Compound	Symmetry	Case	Theory	Remark	Result	measured
TiCdTeO6	P312, no. 149	(11-20) surface, thickness t = 7.7 Å	r2SCAN+D3(BJ)-ATM	-	electron affinity 5.33 eV	-
InPd3	Pm-3m, no. 221	Pt substitutional on In (Pt_In), 25% Pt doping	BEEF-vdW	-	density of states within about 0.4 eV of the Fermi level 0.954 states/eV per atom	-
NbBC	P-6m2, no. 187	-	DFT-HSE06	-	energy of formation -0.25 eV/atom	-
HfSc2B6	P6/mmm, no. 191	neutral C interstitial defect (C_i), 27-atom supercell, referenced to the pure elements	DFT-PBEsol	-	defect formation energy 3.50 eV	-
CrNaSe2	P-3m1, no. 164	neutral Se self-interstitial (Se_i), 36 atoms/cell	DFT (LDA)	-	net spin moment of the cell 27 μB; largest spin moment on one atom 2.981 μB	-
Mg2SiO4	P-3m1	Nb substituting for Si, 1 in 6	mBEEF	-	net spin moment of the cell 0.999 μB; largest spin moment on one atom 0.792 μB	-
In2Co3O8	C2/m, no. 12	(110) surface, thickness t = 9.9 Å	DFT-HSE06	doubtful	computed band gap 1.03 eV	-
Al2La3Ge4	C2/m, no. 12	-	vdW-DF-cx	doubtful: it includes the strain energy of another functional's geometry	energy of formation -0.70 eV/atom	-
Al7Ti	P2/m, no. 10	Zr substitutional on Ti (Zr_Ti), 1-in-4 replacement	DFT-r2SCAN	-	lattice constant a 4.956 Å; lattice constant b 2.876 Å; lattice constant c 9.237 Å; mean distance from the doped site to its 12 nearest neighbours 2.892 Å; change in volume per atom 1.567 %	-
Pd2Co	C2/m, no. 12	(100) surface, thickness t = 19.4 Å	DFT-HSE06	-	density of states within about 0.2 eV of the Fermi level 0.299 states/eV per atom; spin polarisation near the Fermi level -28.14 %; largest spin moment on one atom 2.504 μB	-
Bi2In2Au3	C2/m, no. 12	-	DFT-PBEsol	-	volume 24.3 Å³/atom	-
powellite (MoCaO4)	-	K substitutional on Mo (K_Mo), 1-in-8 replacement	DD-RSH-CAM	doubtful	computed widest gap near the Fermi level 4.128 eV	undoped MoCaO4 (tetragonal scheelite, I41/a): band gap 3.79 eV (powder, UV-vis diffuse reflectance)